Calculated properties

According to DFT (LDA), SnTiHf₂S₈ in Pm (remark: doubtful: the gap is so narrow that the bands may be crossed or inverted) has a theoretical energy gap of 0.07 eV.
According to DFT-PBEsol, a 2D slab of alpha-lead(II) oxide (1 layer) has a theoretical energy gap of 2.65 eV. As measured, bulk PbO (tetragonal alpha-PbO, P4/nmm) has a band gap of 1.9 eV (optical measurement).
At the DFT-PBE level, TiLa₂MgO₆ in P2₁/c shows a theoretical energy gap of 3.20 eV.
According to PW91, a thin film exposing the (0001) face of IrRu₂ (about 13 Å thick ({111} on the underlying cubic axes), with Co for the outermost Ru) has a theoretical energy gap of 0.00 eV.
At the LAK level, zirconium germanate (ZrGeO₄) in I4₁/a shows a theoretical energy gap of 4.78 eV.
At the r2SCAN+D3(BJ) level, the (11-20) facet of ordered ZnS₀.₅Te₀.₅ in P3m1 (6.1 Å film) shows a theoretical energy gap of 2.49 eV. In the lab, bulk ZnS0.5Te0.5 (alloy) shows a band gap of 2.36 eV.
According to PBE0@PBE, the (10-10) surface of Sr2MgH6 in P-3m1 (14.1 Å film) has a theoretical energy gap of 3.13 eV.
At the PBE0@PBE level, ordered GaTe₀.₇₅S₀.₂₅ in Cm shows a theoretical energy gap of 1.61 eV.
At the DFT-PBE level, NbZrCN in P3m1 shows a theoretical energy gap of 0.00 eV.
At the DFT (LDA) level, the (100) facet of TiHfGe₂Si₂ in C2 (8.8 Å film) shows a theoretical energy gap of 0.00 eV.
At the DFT (LDA) level, the (11-20) facet of Cd₂MgTe₃ in P3m1 (7.0 Å film) shows a theoretical energy gap of 1.76 eV.
According to vdW-DF-C09, Ge₂Al₂S₅ in P-3m1 has a theoretical energy gap of 0.00 eV.
At the DFT-PBE level, Al₆P₃Sb₂As in C2 shows a theoretical energy gap of 0.82 eV.
According to HSE06@PBE, a 2D slab of MoSSe in Cm (2 layers) has a theoretical energy gap of 1.66 eV. In the lab, MoSSe (P3m1) shows an optical gap of 1.68 eV (film, 1 layer, photoluminescence).
At the DFT-HSE06 level, niobium diarsenide (NbAs₂) in C2/m shows a theoretical energy gap of 0.00 eV. Measurements on it find a band gap of 0 eV (a metal, no gap).
According to DFT-PBE, the (110) facet of Pt₃RbCsS₄ in Fmm2 (8.3 Å film) has a theoretical energy gap of 0.00 eV.
According to DFT-PBEsol, the (100) surface of Ga5P2As3 in Imm2 (3.9 Å film) has a theoretical energy gap of 1.62 eV. As measured, bulk GaAs0.6P0.4 (alloy, F-43m) has a band gap of 1.91 eV (300 K).
According to optB88-vdW, a sheet of HfZrS4 in P2/m (1 layer) has a theoretical energy gap of 1.18 eV.
At the DFT-HSE06 level, a 2D slab of CrAsS₄ (remark: not the ground state) shows a theoretical energy gap of 1.65 eV.
According to DFT-PBEsol, SnZrGeSiO₈ in P-1 has a theoretical energy gap of 2.38 eV.
According to HSE06@PBE, the (11-20) facet of CuPt-ordered In₀.₅Al₀.₅P (8.1 Å film) has a theoretical energy gap of 2.18 eV. Experimentally, In0.5Al0.5P (zincblende random alloy, F-43m) has a smallest direct gap of 2.6 eV (film, low-temperature optical absorption).
At the DFT-PBEsol level, ZrSc₂BaO₆ in Pmc2₁ shows a theoretical energy gap of 3.23 eV.
At the RPBE level, Ni₃Pt in C2/c shows a theoretical energy gap of 0.00 eV.
According to PBEsol+D3(BJ), arsenic triselenide (As₂Se₃) in P2₁/c has a theoretical energy gap of 0.75 eV. Experimentally, it has a band gap of 2.1 eV (crystalline).